| Crystal | Symmetry | System | Functional | Remark | Mean atomic volume [Å3/atom] | experiment |
|---|---|---|---|---|---|---|
| RuCoNi2Si8 | R-3m | at 3 GPa | PET-MAD-S 1.6 (machine-learned potential) | - | 13.1 | - |
| hexagonal TiNiGe | P-62m, #189 | biaxially strained by -0.8% in the (10-10) plane | PET-MAD-S 1.6 (machine-learned potential) | - | 13.6 | - |
| B2 CoGa | Pm-3m | +2.4% uniaxial strain along [001] | r2SCAN | - | 11.6 | unstrained CoGa (Pm-3m): volume 11.98 Å³/atom (diffraction) |
| triclinic CuAg3Cd2Ge2S2Te6 | P1, #1 | pressurized to 8 GPa | r2SCAN | - | 23.6 | - |
| hcp Hf | P63/mmc, #194 | - | r2SCAN | doubtful | 22.2 | volume 22.38 Å³/atom (diffraction) |
| monoclinic InB2NAsP | Pm, #6 | - | r2SCAN | - | 13.8 | - |
| triclinic C9H8INO2S | P-1, #2 | pressurized to 1.5 GPa | r2SCAN+D3(BJ) | - | 10.8 | C9H8INO2S (P-1) at ambient pressure: volume 12.69 Å³/atom (298 K, diffraction) |
| tetragonal Ni6SiGe | P4/mmm, #123 | +2% strain applied along the [100] axis | PBEsol | - | 10.7 | - |
| trigonal Sn5Pb4Si3 | P3m1, #156 | pressurized to 2 GPa | r2SCAN | - | 31.7 | - |
| 2H-WTe2 | P63/mmc, #194 | - | r2SCAN+rVV10 | - | 25.8 | - |
| orthorhombic CuAlTe2 | Pmn21, #31 | - | r2SCAN | - | 27.6 | - |
| monoclinic Pt7Al3 | C2/m, #12 | - | r2SCAN | - | 14.7 | - |
| orthorhombic TiTaIrNi5 | Pmm2, #25 | - | r2SCAN | - | 12.3 | - |
| monoclinic AgH4C2N3Te2 | P21/c, #14 | - | SevenNet-0+D3(BJ) (machine-learned potential) | doubtful: it relaxed to a cell whose proportions differ from the given one's by over 8% | 14.5 | - |
| trigonal SrMgAg2In2 | P-3m1, #164 | biaxially strained by +0.5% in the (0001) plane | r2SCAN | - | 25.1 | - |
| triclinic C14H10N4O4 | P-1, #2 | pressurized to 1 GPa | r2SCAN+rVV10 | - | 9.4 | C14H10N4O4 (P-1) at ambient pressure: volume 10.53 Å³/atom (298 K, diffraction) |
| LiH | Fm-3m | - | PBEsol | - | 7.8 | volume 8.45 Å³/atom (diffraction) |
| rhombohedral In3Al2P5 | R-3m, #166 | - | MACE-MPA-0 (machine-learned potential) | - | 19.0 | - |
| tetragonal CrMnCo4Al2 | P4/mmm, #123 | - | r2SCAN | - | 11.4 | - |
| CoNiAl2 | P4/mmm | - | r2SCAN | - | 11.5 | - |
| monoclinic SnGeSi7C3 | Cm, #8 | biaxially strained by -1.5% in the (001) plane | PET-OMat-S (machine-learned potential) | - | 15.6 | - |
| Mg2SSe | P3m1 | - | PET-MAD-S 1.6 (machine-learned potential) | - | 24.5 | - |
| AgInSeTe | R3m | +2.4% biaxial strain in the (0001) plane | PBEsol | - | 31.0 | - |
| fergusonite LuNbO4 | C2/c | +1% uniaxial strain along [010] | MACE-MPA-0+D3(BJ) (machine-learned potential) | - | 12.0 | - |
| pyrite-type GeN2 | - | - | PBEsol | - | 8.6 | - |
| TiBi2AlO6 | R3 | - | MACE-MPA-0 (machine-learned potential) | - | 12.1 | - |
| monoclinic MgSiO3 | P21/c, #14 | biaxially strained by +1% in the (100) plane | MACE-MPA-0 (machine-learned potential) | - | 11.1 | unstrained MgSiO3 (Pbca): volume 10.41 Å³/atom (diffraction) |
| trigonal In2PAs | P-3m1, #164 | P-3m1 chemical order, 25% hetero-pairs | GFN1-xTB (tight binding) | doubtful: it relaxed to a cell whose proportions differ from the given one's by over 8% | 19.9 | - |
| monoclinic MgGeO3 | P21/m, #11 | pressurized to 3 GPa | PET-MAD-S 1.6+D3(BJ) (machine-learned potential) | - | 11.3 | MgGeO3 (C2/c) at ambient pressure: volume 10.88 Å³/atom (293 K, diffraction) |
| tetragonal Nb5MoCo4 | P4/mmm, #123 | - | SOGGA | - | 14.2 | - |
| CdHgSSe | P3m1 | -0.8% biaxial strain in the (0001) plane | Stillinger-Weber (force field) | - | 26.2 | - |
| tetragonal WNi5Al4 | P4/mmm, #123 | - | PET-MAD-S 1.6 (machine-learned potential) | - | 11.9 | - |